r²SCAN gives Sc4AsSe3 [Cmmm] a cell volume per atom of 20.5 Å³ per atom.
r2SCAN+rVV10 predicts that SnTeS4 [P2/m] has a cell volume per atom of 23.9 Å³ per atom.
EAM (force field) predicts that MoAu2Cu [P4/mmm] has a cell volume per atom of 16.0 Å³ per atom.
HISS predicts that Zr6Ti4CuAg [I4/mmm] has a cell volume per atom of 20.0 Å³ per atom.
In the lab, unstrained ZrSi2 (Cmcm) shows a volume of 16.79 Å³/atom (diffraction). GGA-PBEsol predicts that C49 ZrSi2 (under biaxial strain of -1% in the (001) plane) has a cell volume per atom of 16.1 Å³ per atom.
rSCAN predicts that NbAl7 [Fm-3m] has a cell volume per atom of 16.0 Å³ per atom.
rMS-RPBEl predicts that InGa2NAs2 [Imm2] has a cell volume per atom of 20.5 Å³ per atom.
In experiments on CuBr (F-43m) at ambient pressure, the volume is 23.09 Å³/atom (diffraction). GGA-PBEsol gives γ-CuBr (1.5 GPa) a cell volume per atom of 21.3 Å³ per atom.
GGA-PBEsol predicts that Li2Be2PAs [P4mm] has a cell volume per atom of 13.5 Å³ per atom.
PET-MAD-S 1.6 (machine-learned potential) predicts that TlHBr [Immm] has a cell volume per atom of 31.0 Å³ per atom.
PET-OMat-S (machine-learned potential) predicts that Cd4MgHgSe5Te [Cm] has a cell volume per atom of 30.6 Å³ per atom.
In the lab, NaRhO2 (R-3m) shows a volume of 10.75 Å³/atom (diffraction). PET-OMat-S (machine-learned potential) gives NaRhO2 [R3m] a cell volume per atom of 11.5 Å³ per atom.